We ran PBE on rhombohedral Ga2CS in R3m and found that its CBM effective mass is 0.32 m_0.

We ran WC on trigonal Zn5MgO6 in P-3m1 and found that its CBM effective mass is 0.22 m_0.

We ran PBE on cubic TaFeCaPbO6 in F-43m (at 9 GPa) and found that its N(E) within ~0.2 eV of EF is 0.393 states/eV per atom and its spin polarisation in the vicinity of the Fermi level is -100 %.

We ran PET-OMAD-S (machine-learned potential) on Hg2Cd in I4/mmm (on the lattice of Hf2Cd) (remark: without LO-TO splitting) and found that its maximum zone-center phonon frequency (no LO-TO splitting) is 109 1/cm.

Experimentally, Sb (R-3m) has a highest zone-centre phonon of 150 cm⁻¹ (at room temperature, by Raman spectroscopy, on crystalline antimony of 99.999% purity). We ran r2SCAN on A7 antimony (remark: without LO-TO splitting) and found that its maximum zone-center phonon frequency (no LO-TO splitting) is 156 1/cm.

We ran LDA on ScAlN2 in C2/m (-1.6% biaxial strain in the (010) plane) and found that its calculated Eg is 0.57 eV.

In experiments on PbO (P4/nmm), the volume is 19.68 Å³/atom (77 K, diffraction). We ran LDA on tetragonal PbO (lead(II) oxide) in P4/nmm and found that its V/N is 19.4 Å³ per atom.

We ran PBE on a sheet of WSSe (remark: doubtful) and found that its electron work function is 4.87 eV.

When orthorhombic Pb2ZrTiO6 (PZT 50/50) in Amm2 (+2% uniaxial strain along [100]) is calculated with LDA, the lattice parameter along the a axis is 4.066 Å, the unit-cell edge length b is 7.921 Å, the c-axis length is 8.167 Å, the volumetric mass density is 8.200 g/cm³, the average nearest-neighbour interatomic distance is 2.030 Å and the minimum first-shell distance around Zr is 1.973 Å.

When Ag2CuAl in Pmm2 (on the lattice of Ag2CuSn) is calculated with PBE+SOC, the N(E) within ~0.2 eV of EF is 0.346 states/eV per atom.

We ran r2SCAN on cubic Zn3Mo in Pm-3m and found that its N(E) within ~0.2 eV of EF is 0.215 states/eV per atom, its Hill-averaged shear modulus GH is 88.06 GPa, its E_VRH is 221.8 GPa, its elastic constant C11 is 245.4 GPa, its elastic constant C12 is 107.8 GPa and its elastic constant C44 is 103.9 GPa.

We ran PBEsol on rhombohedral SnCdSSe in R3m and found that its elastic constant C44 is 28.39 GPa, its Voigt-Reuss-Hill Poisson ratio ν_VRH is 0.333, its longitudinal wave velocity of the polycrystalline aggregate is 4.007 km/s, its S-wave velocity of the polycrystalline material is 2.005 km/s and its Debye temperature from elastic constants is 235.3 K.

As measured, unstrained SnF2 (C2/c) has a density of 4.85 g/cm³ (293 K). We ran PBE on tetragonal SnF2 (stannous fluoride) in P41212 (+0.8% uniaxial strain along [100]) and found that its c-axis length is 8.579 Å, its volumetric mass density is 4.327 g/cm³, its average nearest-neighbour interatomic distance is 2.119 Å, its minimum first-shell distance around Sn is 2.119 Å, its distance from Sn to its farthest first-shell neighbor is 2.369 Å and its mean ε_trans is -0.272 %.

We ran LDA on YScGa2N4 in Cm (on the lattice of YScAl2N4) and found that its CBM effective mass is 0.37 m_0.

We ran PBE on monoclinic GeSiO4 in C2 (+1% biaxial strain in the (010) plane) and found that its lattice parameter along the a axis is 9.086 Å, its unit-cell edge length b is 5.085 Å, its c-axis length is 8.576 Å, its volumetric mass density is 2.762 g/cm³, its average nearest-neighbour interatomic distance is 1.683 Å and its minimum first-shell distance around O is 1.623 Å.

When HfMoP2 in Imm2 (-1.6% uniaxial strain along [001]) is calculated with SevenNet-0 (machine-learned potential) (remark: doubtful: it relaxed to a cell whose proportions differ from the given one's by over 8%), the V/N is 16.1 Å³ per atom.

Experimentally, MnZn3 (P63/mmc) has a = 2.75 Å (ε', Ni3Sn type, hcp subcell, metastable quenched phase). When MnZn3 in P63/mmc is calculated with PBEsol, the volumetric mass density is 7.867 g/cm³, the average nearest-neighbour interatomic distance is 2.626 Å, the lattice parameter along the a axis is 5.355 Å, the c-axis length is 4.268 Å and the average distance from the Zn site to its 12 nearest neighbors is 2.658 Å.

We ran PET-OMat-S (machine-learned potential) on orthorhombic Ni5Pd4Fe2Mn in Pmmm and found that its V/N is 12.8 Å³ per atom.

We ran PBE+D3(BJ) on hexagonal CuK5S3 in P-62m (remark: doubtful: it includes the strain energy of another functional's geometry) and found that its formation energy from the elements is -0.93 eV/atom.

When PbGeO2 in P4/nmm is calculated with vdW-DF-cx (remark: without LO-TO splitting), the maximum zone-center phonon frequency (no LO-TO splitting) is 500 1/cm.

We ran PBEsol on GaAl2P3 in P3m1 (on the lattice of GaAl2As3) (remark: without LO-TO splitting) and found that its maximum zone-center phonon frequency (no LO-TO splitting) is 386 1/cm.

We ran PBE on trigonal Ga2LuScO6 in P-3m1 (on the lattice of ScLuAl2O6) and found that its average nearest-neighbour interatomic distance is 1.961 Å and its average distance from the Ga site to its 5 nearest neighbors is 1.914 Å.

We ran PET-OMat-S (machine-learned potential) on orthorhombic Mo2CrTaP4 in Pmm2 and found that its formation energy from the elements is -0.65 eV/atom.

When tetragonal TaRb3O8 in I-42m is calculated with LAK (remark: doubtful: it includes the strain energy of another functional's geometry), the formation energy from the elements is -1.66 eV/atom.